Computed values

[optB88-vdW] AlGa3Mg2O8 (C2/m), Vac_O^× (next to 1 Al, 2 Ga and 1 Mg), 28-site supercell: calculated max. energy gap near EF = 1.862 eV, calculated HOMO-LUMO energy gap ΔEHL = 1.862 eV
[PBE0-1/3] stannite Cu2ZnGeS4 (I-42m), Cl substituting for S, 3.12% Cl: calculated max. energy gap near EF = 2.268 eV, calculated HOMO-LUMO energy gap ΔEHL = 2.268 eV, net spin magnetic moment per cell = 1 Bohr magnetons, largest on-site spin moment = 0.244 Bohr magnetons [lab value: undoped Cu2ZnGeS4 (stannite, I-42m): band gap 2.25 eV (300 K, direct)]
[HSE06] CdO4Zn3 (Pm), Cu_Cd (site 2 of 2), sublattice concentration 1/4: calculated max. energy gap near EF = 1.991 eV, calculated HOMO-LUMO energy gap ΔEHL = 1.991 eV, net spin magnetic moment per cell = 1 Bohr magnetons, largest on-site spin moment = 0.763 Bohr magnetons [lab value: CdO4Zn3 (alloy, P63mc): band gap 2.46 eV (film, near-band-edge luminescence)]
[HSE06] As3Ga3InP (P1), Be_Ga (next to 3 As and 1 P), sublattice concentration 1/12: calculated max. energy gap near EF = 1.103 eV, calculated HOMO-LUMO energy gap ΔEHL = 0.000 eV
[HSE06] AlGa3P4 (I212121), Sb_P (next to 1 Al and 3 Ga), sublattice concentration 1/16: calculated max. energy gap near EF = 1.995 eV, calculated HOMO-LUMO energy gap ΔEHL = 1.995 eV
[LDA] Cs2Y2S3Te (P3m1): calculated max. energy gap near EF = 0.822 eV, calculated HOMO-LUMO energy gap ΔEHL = 0.822 eV
[DD-r2SCANH] Ga2Se2Te (I41md), Cr_Ga, sublattice concentration 1/16: calculated max. energy gap near EF = 1.587 eV, calculated HOMO-LUMO energy gap ΔEHL = 1.587 eV, net spin magnetic moment per cell = 3 Bohr magnetons, largest on-site spin moment = 3.243 Bohr magnetons
[DD-r2SCANH] SiSSe (C2/m), B substituting for Si, 1 in 12: calculated max. energy gap near EF = 2.683 eV, net spin magnetic moment per cell = 1 Bohr magnetons, largest on-site spin moment = 0.172 Bohr magnetons